ordered Ga0.375Al0.625As0.875Sb0.125 (Cm, no. 8), Sn on the Ga site (SnGa) (site 2 of 3), 1-in-6 replacement by HSE06 (remark: doubtful) -> substitution energy 1.8 eV
NaLiWO4 (R3, no. 146) by MACE-MPA-0 (machine-learned potential) -> Hill shear modulus 7.80 GPa, Hill-averaged Young's modulus 21.70 GPa, maximum phonon frequency at Γ (simulation cell) 889.8 1/cm, enthalpy of mixing ΔH_mix from the R-3 end members Li2WO4 and Na2WO4 3.660 meV atom⁻¹, Poisson's ratio νH in the Hill approximation 0.392, longitudinal sound velocity vl (polycrystalline) 3.338 km/s
Yb4Bi3 (I-43d), neutral C interstitial, 28-atom cell by r²SCAN -> maximum atomic displacement in the host lattice 0.676 Å
cesium tetraiodomercurate (P2_1, no. 4), Te on the I site (TeI) (site 3 of 4), 1-in-16 replacement by vdW-DF3-opt2 -> theoretical largest gap near EF 0.436 eV, theoretical electronic gap between occupied and empty levels 0.000 eV
Ag5Sn2 (P-1), Zn substituting for Ag (next to 8 Ag and 4 Sn), 1 in 20 by GAM -> N(E) within ~0.4 eV of EF 0.301 states/eV per atom
CsTlK2S2 (Pmn2_1, no. 31) by r²SCAN -> average bond length from Tl to its 13 closest atoms 3.760 Å
MgCdSSe (P3m1), As substituting for S (site 3 of 3), 1 in 9 by HSE06 -> theoretical largest gap near EF 1.038 eV, theoretical electronic gap between occupied and empty levels 1.038 eV, M_tot per cell 1 Bohr magnetons, maximum site-projected spin moment 0.400 Bohr magnetons
strontium pyrophosphate (C2/m, no. 12) by r²SCAN -> V/N 15 Å3/atom [expt.: Sr2P2O7 (Pna21): volume 14.42 Å³/atom (diffraction)]